Simulation summary

MgZn3Se2Te2 (P3m1), at 8 GPa by PET-OMat-S+D3(BJ) (machine-learned potential) -> volume 23.4 Å³ per atom
beta-cristobalite SiO$_2$ (I$\bar{4}$2d) by evGW0@r2SCAN -> theoretical bandgap 9.49 eV; vs measured: SiO2 (amorphous, fused silica): band gap = 9.0 eV (298 K)
Ti2InC (R3m) by hybrid DFT (HSE06) (remark: without LO-TO splitting) -> top zone-centre optical mode 651 1/cm
trigonal Se (P3121), -3% biaxial strain in the (10-10) plane by PBEsol+D3(BJ) -> volume 21.8 Å³ per atom; vs measured: unstrained Se (P3221): volume = 27.10 Å³/atom (diffraction)
SiBiTe3 (P-31m) by r2SCAN+D3(BJ) -> lowest zone-center optical phonon frequency (negative if imaginary) 26.58 1/cm
hexagonal KHgSb (P6$_3$/mmc) by DFT (r2SCAN) -> enthalpy of formation -0.47 eV per atom
WRh4Al3 (P4/mmm) by HSE12+SOC -> volume 13.3 Å³ per atom
monoclinic In$_3$PS$_3$ (Cm), on the lattice of In3AsS3 by M06-SX -> theoretical bandgap 1.59 eV
Li2TlAsO4 (I-42m) by r2SCAN+rVV10 -> directionally averaged hole effective mass (harmonic mean) 1.088 m_0
tetragonal NbCdGa$_2$ (P4/mmm), on the lattice of HfCdGa2 by DFT (r2SCAN) -> mean distance to the closest neighbouring atom 2.911 angstrom, average of the 12 shortest interatomic distances from the Nb site 2.940 angstrom
tetragonal Ti$_2$Ag (I4/mmm), -2% uniaxial strain along [100] by hybrid DFT (HSE06) -> theoretical bandgap 0.00 eV
orthorhombic PdCd$_2$Ga (Fmmm) by DFT (PBEsol) -> enthalpy of formation -0.21 eV per atom
Li4SrSb2 (R-3m) by DFT (PBEsol) -> directionally averaged hole effective mass (harmonic mean) 0.288 m_0, Voigt–Reuss–Hill shear modulus 26.92 GPa, E$_{VRH}$ 63.17 GPa, stiffness matrix element C11 80.06 GPa, stiffness matrix element C12 13.24 GPa
rhombohedral MgCdZn$_2$S$_4$ (R3m), -1.2% uniaxial strain along [11-20] by DFT (r2SCAN) (remark: without LO-TO splitting) -> top zone-centre optical mode 385 1/cm
rhombohedral Y$_3$C$_2$ (R$\bar{3}$m) by DFT-LDA -> volume 20.0 Å³ per atom
Zr4BN3 (Pm-3m) by hybrid DFT (HSE06) -> enthalpy of formation -1.60 eV per atom
tetragonal MoW$_5$Co$_2$ (P$\bar{4}$m2) by EAM (force field) -> Voigt–Reuss–Hill shear modulus 113.7 GPa, E$_{VRH}$ 299.0 GPa, highest zone-center phonon frequency of the computed cell 343.0 1/cm, mixing energy relative to Mo$_3$Co and W$_3$Co in the Pm$\bar{3}$n structure -3.81 meV per atom, ν$_{VRH}$ 0.315, longitudinal sound velocity v$_l$ (polycrystalline) 5.284 km s⁻¹
hexagonal HfCuP (P$\bar{6}$m2) by DFT (PBEsol) (remark: without LO-TO splitting) -> top zone-centre optical mode 419 1/cm
trigonal Hf$_2$Se$_3$Te (P3m1), -0.75% uniaxial strain along [1-100] by DFT-LDA -> electronic density of states near the Fermi level (within about 0.2 eV) 0.195 states/eV per atom
NbW3 (P42/mmc) by PET-MAD-S 1.6 (machine-learned potential) (remark: without LO-TO splitting) -> top zone-centre optical mode 310 1/cm
cubic Ru$_4$Ni$_3$PdP$_4$ (P$\bar{4}$3m) by LAK (remark: doubtful: it includes the strain energy of another functional's geometry) -> mixing energy relative to RuPdP and RuNiP in the F$\bar{4}$3m structure 16.00 meV per atom
trigonal As$_2$O$_3$ (P31c), at 10 GPa by DFT (r2SCAN) (remark: doubtful: two programs disagree under PBEsol) -> birefringence (n$_e$ − n$_o$) 0.197; vs measured: As2O3 (claudetite, P21/c) at ambient pressure: size of the birefringence = 0.14 (greatest minus least index)
monoclinic Rb$_2$InScS$_4$ (P2/m) by DFT (PBEsol) -> enthalpy of formation -1.34 eV per atom
Cd6S3Se2Te (P-4m2) by DFT-LDA -> m$_e$* 0.05 m_0
ScV3B8 (P6/mmm) by PET-OMat-S (machine-learned potential) -> volume 8.3 Å³ per atom
tetragonal MgIrGa (I4mm) by DFT-LDA (remark: without LO-TO splitting) -> top zone-centre optical mode 330 1/cm
tetragonal LaOsSi$_3$ (I4mm) by SCAN -> electronic density of states near the Fermi level (within about 0.2 eV) 0.343 states/eV per atom
BaPbSO6 (P312) by r2SCAN+rVV10 (remark: doubtful) -> directionally averaged hole effective mass (harmonic mean) 4.341 m_0
monoclinic Zn$_3$HfTi$_2$N$_6$ (C2/m) by PET-OMat-S (machine-learned potential) (remark: without LO-TO splitting) -> top zone-centre optical mode 687 1/cm
tetragonal Nb$_2$VSi$_2$ (P4/mbm) by SevenNet-0 (machine-learned potential) (remark: without LO-TO splitting) -> top zone-centre optical mode 447 1/cm
MnCr2Se4 (P-1), -3% biaxial strain in the (001) plane, other dimensions held by HISS (remark: doubtful) -> largest local magnetic moment (spin contribution) 4.562 μ_B, strain energy 20.90 meV per atom, average in-plane stress (σ$_{xx}$ + σ$_{yy}$)/2 (tensile > 0) -5.711 GPa
monoclinic ZrTiO$_4$ (C2), +1.5% biaxial strain in the (001) plane by evGW0@PBEsol -> theoretical bandgap 5.09 eV; vs measured: unstrained ZrTiO4 (alloy, Pbcn): band gap = 3.65 eV (diffuse reflectance at room temperature)